Calculated properties

## tetragonal Ge2SiC (space group P-4m2), +1.5% biaxial strain in the (001) plane
PET-OMat-S (machine-learned potential) results
mean atomic volume: 17.1 Å³/atom

## antifluorite dirubidium telluride
PET-OMAD-S (machine-learned potential) results
mean atomic volume: 49.9 Å³/atom

## WC-type tungsten mononitride
DFT (PBE) results
mean atomic volume: 10.4 Å³/atom
observed: volume = 10.23 Å³/atom (diffraction)

## TlBiTe2 (space group C2/m)
rev-vdW-DF2 results
mean atomic volume: 36.2 Å³/atom